crystal; symmetry; experiment; method; ΔHf [eV/atom]
2H-NbSe2; P63/mmc; -; r2SCAN+rVV10; -1.01
Sc5Se2; C2/c, No. 15; -; DFT-r2SCAN; -0.97
β-NiC2O4; -; formation enthalpy = -857.1 kJ/mol, or -1.269 eV/atom (National Bureau of Standards tables' recommended value); DFT-HSE06; -1.29
Ga5AuCa2; Amm2, No. 38; -; DFT-r2SCAN; -0.56
Co24Fe7Nb; Pm-3m, No. 221; -; DFT-r2SCAN; 0.00
Pb3La5; P63/mcm, No. 193; formation enthalpy = -577 kJ/mol (300 K, direct isoperibol calorimetry); r2SCAN+rVV10; -0.74
Ag2HgSiSe4; P1; -; DFT-r2SCAN; -0.32
Nb4BaK3O12; Im-3m, No. 229; -; DFT-r2SCAN; -2.88
InSc2Se; P4/nmm, No. 129; -; DFT-r2SCAN; -1.01
PrTlTe2; R-3m, No. 166; -; r2SCAN+rVV10; -1.26
calciotantite (Ta4CaO11); -; -; DFT-r2SCAN; -3.22
Pr5Ge3O13; P63/m, No. 176; -; DFT-HSE06; -2.72
In5Pt3Y2; Cmc21, No. 36; -; DFT-r2SCAN; -0.86
V2Cd2O7; P-1, No. 2; -; DFT-r2SCAN; -2.17
ZnTl2Te2; C2/c, No. 15; -; r2SCAN+rVV10; -0.37
Ag6SrO4; Pnna, No. 52; -; DFT-r2SCAN; -0.71
Zn2IrLi; Fm-3m, No. 225; -; DFT-r2SCAN; -0.37
Cr7PdMn16O32; P1, No. 1; -; DFT-HSE06; -2.03
anti-ThCr2Si2-type Ce2BiO2; I4/mmm; -; r2SCAN+rVV10; -2.89
CoFeB; Fmmm, No. 69; -; DFT-r2SCAN; -0.21
AlTi3N4; Pm-3m; -; DFT-r2SCAN; -1.70
Ga3Hg2Cu3Te8; P-4, No. 81; -; r2SCAN+rVV10; -0.27
Au3Pt2; R-3m, No. 166; -; DFT-r2SCAN; 0.03
Ga3O7P; R3m, No. 160; -; r2SCAN+rVV10; -2.26